First-principles data

monoclinic La$_{3}$Au$_{2}$Sn$_{4}$ (C2/m) was studied in r²SCAN, where its density equals 8.412 g/cm³, its mean distance to the nearest neighbour equals 2.863 Å, its lattice constant a equals 12.11 Å, its lattice constant b equals 4.702 Å, its lattice constant c equals 9.148 Å and its β of the conventional cell equals 102.9 °.

orthorhombic SrMg$_{2}$Hg$_{6}$ (Immm) was studied in AM05 (remark: doubtful: it includes the strain energy of another functional's geometry), where its formation energy equals -0.29 eV per atom.

tetragonal TaCo$_{2}$Al$_{5}$ (I4/mmm) (at 1.5 GPa) was studied in HISS+SOC, where its volume equals 13.2 Å³ per atom.

Heusler MnCo$_{2}$Ge (+1% biaxial strain in the (111) plane) was studied in rVV10, where its density of states within about 0.2 eV of the Fermi level equals 0.324 states/eV per atom, its mean Fermi velocity equals 4.997 10⁵ m/s, its spin polarisation near the Fermi level equals 99.02 % and its largest spin moment on one atom equals 2.962 μB. Measurements on unstrained MnCo2Ge (Fm-3m) find an ordered moment of 3.61 μB (for Mn, spin moment, neutron scattering).

GeSiO4 (Cmmm) (on the lattice of SnSiO4) was studied in B1WC, where its calculated smallest direct gap equals 2.930 eV.

orthorhombic GaAl$_{3}$P$_{4}$ (Pmm2) was studied in GAM, where its volume equals 20.5 Å³ per atom.

Within MGGAC, monoclinic HgInAs (C2/m) is found to have a calculated band gap of 0.00 eV.

orthorhombic WNi$_{3}$ (Pmmn) was studied in HSE, where its volume equals 11.5 Å³ per atom.

Within SOGGA11, orthorhombic CoC$_{4}$N$_{2}$H$_{4}$I$_{2}$ (Cmmm) (remark: doubtful: it includes the strain energy of another functional's geometry) is found to have a formation energy of 0.12 eV per atom.

Within r²SCAN, orthorhombic Mn$_{2}$HfWO$_{8}$ (Cmmm) is found to have a volume of 11.4 Å³ per atom.

rhombohedral V$_{4}$IrNi$_{3}$ (R-3m) (at 1.5 GPa) was studied in MACE-MPA-0 (machine-learned potential), where its volume equals 12.8 Å³ per atom.

Within GGA-PBEsol, monoclinic Cs$_{2}$CaCd$_{2}$S$_{4}$ (C2/m) is found to have a hole mass (harmonic mean over directions) of 0.766 m_e, a shear modulus (Hill average) of 16.48 GPa, a Young's modulus (Hill average) of 41.67 GPa, a Poisson's ratio (Hill average) of 0.264 and a longitudinal speed of sound in a polycrystal of 3.441 km/s.

Within EAM (force field), monoclinic Co$_{4}$NiCu$_{5}$ (Cm) (+2.4% biaxial strain in the (100) plane, other dimensions held) is found to have an energy relative to the unstrained cell of 12.25 meV/atom and a mean in-plane stress, positive in tension of 6.698 GPa.

Within MS2, TiN (Pm-3m) (remark: doubtful: it includes the strain energy of another functional's geometry) is found to have a formation energy of -0.77 eV per atom. When TiN (face-centred cubic, Fm-3m) is measured, the formation enthalpy is -336.6 kJ/mol (298 K).

V2Sn3Te10 (C2/m) was studied in HSE06+D3(BJ) (remark: doubtful: it includes the strain energy of another functional's geometry), where its formation energy equals -0.27 eV per atom.

hexagonal Ti$_{2}$SnP (P6$_{3}$/mmc) was studied in GGA-PBEsol, where its formation energy equals -0.87 eV per atom.

Within LDA, trigonal TaMoSi$_{2}$C$_{4}$ (P3m1) (remark: doubtful: it includes the strain energy of another functional's geometry) is found to have a formation energy of 0.24 eV per atom.

tetragonal zinc molybdate (I4$_{1}$/a) was studied in vdW-DF2, where its calculated smallest direct gap equals 1.804 eV. As measured, ZnMoO4 (P2/c) has an optical gap of 3.17 eV (at an unstated temperature, by optical absorption, on a powder of microcrystals).

tetragonal Mn$_{6}$GaGe (P4/mmm) was studied in GGA-PBEsol (remark: not the ground state), where its formation energy equals -0.03 eV per atom.

trigonal Ir$_{5}$Co$_{7}$ (P3m1) was studied in GGA-PBEsol (remark: not the ground state), where its net magnetic moment equals 0.95 μB per atom.

Within GGA-PBEsol, Pd2AuCoSn4 (P-3m1) is found to have a volume of 19.5 Å³ per atom.

θ-Al$_{2}$Cu (I4/mcm) was studied in PET-OMAD-S (machine-learned potential), where its bulk modulus equals 101 GPa. Measurements on it find a bulk modulus of 117 GPa (powder, equation of state fit).

trigonal Sn$_{3}$Zr$_{2}$SSe$_{9}$ (P3m1) was studied in rev-vdW-DF2 (remark: doubtful: the gap is so narrow that the bands may be inverted), where its hole mass (harmonic mean over directions) equals 0.284 m_e.

Within GGA-PBEsol, WAg7 (I4/mmm) is found to have a volume of 16.5 Å³ per atom.